crystal; space group; system; method; remark; result; expt.
β-indium monoselenide; -; -; PBE+D3(BJ); -; "VRH shear modulus G 13.81 GPa; isotropic Young's modulus in the Voigt–Reuss–Hill (VRH) scheme 35.29 GPa; c11 61.84 GPa; c12 20.68 GPa; c13 11.86 GPa"; -
1T-hafnium diselenide; -; -; PBE+D3(BJ); -; "VRH shear modulus G 27.16 GPa; isotropic Young's modulus in the Voigt–Reuss–Hill (VRH) scheme 65.39 GPa; c11 120.6 GPa; c12 23.60 GPa; c13 8.96 GPa"; -
Hg6SSe4Te; P3m1; -; Stillinger-Weber (force field); -; "VRH shear modulus G 17.74 GPa; isotropic Young's modulus in the Voigt–Reuss–Hill (VRH) scheme 47.69 GPa; c11 74.23 GPa; c12 40.00 GPa; c13 37.30 GPa; c33 82.14 GPa"; -
strontium zirconium nitride (SrZrN2); R-3m; -; DFT (PBEsol); -; "VRH shear modulus G 116.8 GPa; isotropic Young's modulus in the Voigt–Reuss–Hill (VRH) scheme 282.9 GPa; c11 325.0 GPa; c12 82.80 GPa; c13 76.48 GPa"; -
Ta-Ru-Ag-Co compound TaRuAgCo; Pmmm; -; PET-OMat-S (machine-learned potential); -; "VRH shear modulus G 103.8 GPa; isotropic Young's modulus in the Voigt–Reuss–Hill (VRH) scheme 265.7 GPa; Voigt-Reuss-Hill Poisson ratio ν_VRH 0.280; v_L (polycrystal) 5.168 km s⁻¹; S-wave velocity of the polycrystalline material 2.856 km s⁻¹; θ_D from the mean sound velocity 387.2 K"; -
ordered In0.5Ga0.5Sb; P3m1; -; DFT (PBEsol); -; "VRH shear modulus G 23.30 GPa; isotropic Young's modulus in the Voigt–Reuss–Hill (VRH) scheme 59.77 GPa; c11 78.04 GPa; c12 32.43 GPa; c13 23.94 GPa; c33 96.42 GPa"; -
Ag2Sc2TeSe3; Fmm2; -; r2SCAN meta-GGA; -; "VRH shear modulus G 8.15 GPa; isotropic Young's modulus in the Voigt–Reuss–Hill (VRH) scheme 23.15 GPa; Voigt-Reuss-Hill Poisson ratio ν_VRH 0.420; v_L (polycrystal) 3.522 km s⁻¹; S-wave velocity of the polycrystalline material 1.305 km s⁻¹"; -
Ba2AlNbO6 (barium aluminum niobate); Fm-3m; -; SevenNet-0 (machine-learned potential); -; "VRH shear modulus G 80.36 GPa; isotropic Young's modulus in the Voigt–Reuss–Hill (VRH) scheme 205.2 GPa; Voigt-Reuss-Hill Poisson ratio ν_VRH 0.277; v_L (polycrystal) 6.490 km s⁻¹; S-wave velocity of the polycrystalline material 3.605 km s⁻¹; θ_D from the mean sound velocity 506.1 K"; -
antiperovskite Sr3NBi; -; -; PBE+D3(BJ); -; "VRH shear modulus G 38.98 GPa; isotropic Young's modulus in the Voigt–Reuss–Hill (VRH) scheme 90.86 GPa; c11 97.77 GPa; c12 18.98 GPa; c44 38.71 GPa; Voigt-Reuss-Hill Poisson ratio ν_VRH 0.165"; -
Al2NP; R3m; -; MACE-MPA-0+D3(BJ) (machine-learned potential); -; "VRH shear modulus G 51.19 GPa; isotropic Young's modulus in the Voigt–Reuss–Hill (VRH) scheme 133.7 GPa; c11 172.3 GPa; c12 76.47 GPa; c13 71.48 GPa; c33 268.8 GPa"; -
copper bismuth hydride (CuBiH4); Cmmm; -; SevenNet-l3i5 (machine-learned potential); doubtful: it relaxed to a cell whose proportions differ from the given one's by over 8%; "VRH shear modulus G 15.78 GPa; isotropic Young's modulus in the Voigt–Reuss–Hill (VRH) scheme 43.80 GPa; Voigt-Reuss-Hill Poisson ratio ν_VRH 0.388; v_L (polycrystal) 3.452 km s⁻¹; S-wave velocity of the polycrystalline material 1.479 km s⁻¹; θ_D from the mean sound velocity 226.4 K"; -
In2GeSiO7; Cm; -; DFT (PBE); -; "VRH shear modulus G 50.22 GPa; isotropic Young's modulus in the Voigt–Reuss–Hill (VRH) scheme 133.4 GPa"; -
zirconium titanium niobium nitride (ZrTi3NbN5); I4mm; -; MACE-MPA-0 (machine-learned potential); -; "VRH shear modulus G 122.8 GPa; isotropic Young's modulus in the Voigt–Reuss–Hill (VRH) scheme 317.9 GPa; c11 441.2 GPa; c12 239.5 GPa; c13 138.8 GPa; c33 423.2 GPa"; -
Ba3O2Se; P-3m1; -; SevenNet-0 (machine-learned potential); -; "VRH shear modulus G 22.88 GPa; isotropic Young's modulus in the Voigt–Reuss–Hill (VRH) scheme 60.22 GPa; c11 79.33 GPa; c12 44.71 GPa; c13 39.09 GPa; c33 87.14 GPa"; -
ordered Mg0.5Cd0.5GeO3; Pmn21; -; PET-OMAD-S (machine-learned potential); -; "VRH shear modulus G 104.2 GPa; isotropic Young's modulus in the Voigt–Reuss–Hill (VRH) scheme 266.1 GPa; Voigt-Reuss-Hill Poisson ratio ν_VRH 0.278; v_L (polycrystal) 7.284 km s⁻¹; S-wave velocity of the polycrystalline material 4.042 km s⁻¹; θ_D from the mean sound velocity 625.4 K"; -
PdSi (palladium monosilicide); P213; at the lattice parameters of CoSi; MACE-MPA-0 (machine-learned potential); -; "VRH shear modulus G 155.3 GPa; isotropic Young's modulus in the Voigt–Reuss–Hill (VRH) scheme 425.8 GPa; c11 768.6 GPa; c12 442.2 GPa; c44 150.2 GPa"; -
KSnAs; P63mc; -; DFT (PBEsol); -; "VRH shear modulus G 16.81 GPa; isotropic Young's modulus in the Voigt–Reuss–Hill (VRH) scheme 41.86 GPa; c11 56.16 GPa; c12 17.91 GPa; c13 15.69 GPa"; -
Sb2Te3 (antimony telluride); R-3m; -; PBE+D3(BJ); -; "VRH shear modulus G 26.42 GPa; isotropic Young's modulus in the Voigt–Reuss–Hill (VRH) scheme 65.08 GPa; c11 82.17 GPa; c12 18.87 GPa; c13 28.08 GPa; c33 53.24 GPa"; shear modulus 18 GPa (polycrystal, 300 K, resonant ultrasound), Young's modulus 45 GPa (polycrystal, 300 K, resonant ultrasound)
ZrZnO2Se; P4/mmm; -; MACE-MPA-0 (machine-learned potential); -; "VRH shear modulus G 35.04 GPa; isotropic Young's modulus in the Voigt–Reuss–Hill (VRH) scheme 93.53 GPa; c11 332.9 GPa; c12 55.39 GPa; c13 30.88 GPa; c33 96.41 GPa"; -
MgCdZn2O4; P3m1; -; MACE-MPA-0 (machine-learned potential); -; "VRH shear modulus G 30.65 GPa; isotropic Young's modulus in the Voigt–Reuss–Hill (VRH) scheme 84.05 GPa; c11 150.0 GPa; c12 85.45 GPa; c13 83.59 GPa; c33 172.8 GPa"; -
lutetium aluminum oxide (LuAl3O6); R3; -; MACE-MPA-0 (machine-learned potential); -; "VRH shear modulus G 101.2 GPa; isotropic Young's modulus in the Voigt–Reuss–Hill (VRH) scheme 258.2 GPa; c11 368.8 GPa; c12 161.2 GPa; c13 97.52 GPa; c33 303.0 GPa"; -
TiNbMoN3; P3m1; -; SevenNet-0 (machine-learned potential); -; "VRH shear modulus G 49.49 GPa; isotropic Young's modulus in the Voigt–Reuss–Hill (VRH) scheme 137.8 GPa; c11 337.8 GPa; c12 193.6 GPa; c13 186.2 GPa; c33 208.7 GPa"; -
SnTe; Fm-3m; on the lattice of GeTe; DFT-LDA; -; "VRH shear modulus G 32.72 GPa; isotropic Young's modulus in the Voigt–Reuss–Hill (VRH) scheme 88.42 GPa; c11 266.1 GPa; c12 15.57 GPa; c44 6.95 GPa; Voigt-Reuss-Hill Poisson ratio ν_VRH 0.351"; unstrained SnTe (Fm-3m): shear modulus 19.7 GPa (ultrasonic pulse echo), Young's modulus 51.2 GPa (ultrasonic pulse echo), C11 112.5 GPa (298 K), C12 2.1 GPa (298 K), C44 9.7 GPa (single crystal), Poisson's ratio 0.3 (ultrasonic pulse echo)
MnFePtNi5; Imma; -; MACE-MPA-0 (machine-learned potential); -; "VRH shear modulus G 100.1 GPa; isotropic Young's modulus in the Voigt–Reuss–Hill (VRH) scheme 258.2 GPa; highest Γ-point phonon frequency of the simulation cell 266.6 cm⁻¹; total-energy difference E − E(ordered Amm2) 3.159 meV atom⁻¹; Voigt-Reuss-Hill Poisson ratio ν_VRH 0.290; v_L (polycrystal) 5.710 km s⁻¹"; -